First-principles data

Calculations on ordered Sn0.5Si0.5O2 [P-421m] with HSE06@PBE yield a computed largest eigenvalue gap in the neighborhood of the Fermi level of 3.590 eV and a computed energy gap between occupied and unoccupied states of 3.590 eV.
With HSE06 hybrid DFT, we obtain for a Cu atom occupying a Cd lattice site in CdZn2S3 [P3m1] (1 in 4) (remark: doubtful: the k-mesh, or the interpolation on it, may be too coarse) a computed largest eigenvalue gap in the neighborhood of the Fermi level of 2.202 eV, a net spin magnetic moment per cell of 0.000 μ_B and a maximum local spin moment of 0.000 μ_B.
Calculations on neutral Pb on the Si site (site 1 of 2) in PbSiC2 [P3m1] (32-atom cell) with DFT (PBE) yield a computed largest eigenvalue gap in the neighborhood of the Fermi level of 0.631 eV and a computed energy gap between occupied and unoccupied states of 0.631 eV.
Calculations on Si3GeO8 [P1] with PBEsol+D3(BJ) yield a computed largest eigenvalue gap in the neighborhood of the Fermi level of 5.050 eV and a computed energy gap between occupied and unoccupied states of 5.050 eV.
Calculations on a N atom occupying an O lattice site (site 5 of 6) in ordered Mg0.5Zn0.5O [Cm] (16.7% N) with WC yield a computed largest eigenvalue gap in the neighborhood of the Fermi level of 0.723 eV and a computed energy gap between occupied and unoccupied states of 0.000 eV. Experiment gives Mg0.5Zn0.5O (alloy) a band gap of 4.5 eV (film, metastable solid solution).
Calculations on ordered In0.75Ga0.25P [P-43m] with DFT (PBEsol) yield a computed largest eigenvalue gap in the neighborhood of the Fermi level of 0.766 eV and a computed energy gap between occupied and unoccupied states of 0.766 eV. Experiment gives In0.75Ga0.25P (P63mc) a band gap of 1.6 eV (nanostructure, 10 K, photoluminescence assigned to band-to-band emission).
With r2SCAN meta-GGA, we obtain for a Bi atom occupying a Zr lattice site (site 1 of 2) in ordered ZrGe0.5Si0.5O4 [I-4] (1 in 4) a computed largest eigenvalue gap in the neighborhood of the Fermi level of 3.293 eV and a computed energy gap between occupied and unoccupied states of 0.000 eV.
Calculations on neutral Ag on the Cu site in AgCu3O2 [R-3m] (24-atom cell) with revPBE+D3(BJ) yield a computed largest eigenvalue gap in the neighborhood of the Fermi level of 0.712 eV and a computed energy gap between occupied and unoccupied states of 0.712 eV.
Calculations on ordered W0.25Mo0.75Te2 [P-6m2] with LAK yield a computed largest eigenvalue gap in the neighborhood of the Fermi level of 0.836 eV and a computed energy gap between occupied and unoccupied states of 0.836 eV.
Calculations on an In atom occupying a Ge lattice site (site 2 of 3) in ordered Sn0.5Ge1.5SiN4 [Pm] (1 in 6) with HSE06 hybrid DFT yield a computed largest eigenvalue gap in the neighborhood of the Fermi level of 2.582 eV, a computed energy gap between occupied and unoccupied states of 0.055 eV, a net spin magnetic moment per cell of 1 μ_B and a maximum local spin moment of 0.417 μ_B.
With GFN1-xTB (tight binding), we obtain for B3PN2 [Cmc21] a computed largest eigenvalue gap in the neighborhood of the Fermi level of 4.772 eV and a computed energy gap between occupied and unoccupied states of 4.772 eV.
With PBE+D3(BJ), we obtain for Bi2Te3 [R-3m] a computed largest eigenvalue gap in the neighborhood of the Fermi level of 0.250 eV and a computed energy gap between occupied and unoccupied states of 0.250 eV. Experimentally, it has a band gap of 0.15 eV (0 K).
With HSE03, we obtain for a neutral Na vacancy in NaBiF2Br2 [P4mm] (under +2% of biaxial strain in the (001) plane, 24-atom cell) a computed largest eigenvalue gap in the neighborhood of the Fermi level of 2.170 eV, a computed energy gap between occupied and unoccupied states of 0.000 eV, a net spin magnetic moment per cell of 0.997 μ_B and a maximum local spin moment of 0.167 μ_B.
With DFT (PBE), we obtain for a neutral B vacancy in cristobalite-like BPO4 (48-atom cell) a computed largest eigenvalue gap in the neighborhood of the Fermi level of 6.109 eV and a computed energy gap between occupied and unoccupied states of 0.715 eV.
With DFT (PBEsol), we obtain for a neutral native Ca interstitial in CaF2 [Fm-3m] (24-atom cell) a computed largest eigenvalue gap in the neighborhood of the Fermi level of 6.652 eV and a computed energy gap between occupied and unoccupied states of 0.814 eV. In experiments on undoped CaF2 (fluorite, Fm-3m), the band gap is 12.0 eV.
Calculations on an O atom occupying a N lattice site (site 3 of 4) in alpha-Si3N4 (1 in 16) with GFN1-xTB (tight binding) (remark: doubtful) yield a computed largest eigenvalue gap in the neighborhood of the Fermi level of 2.887 eV. As measured, undoped Si3N4 (P31c) has an optical gap of 5.6 eV (powder, diffuse reflectance edge).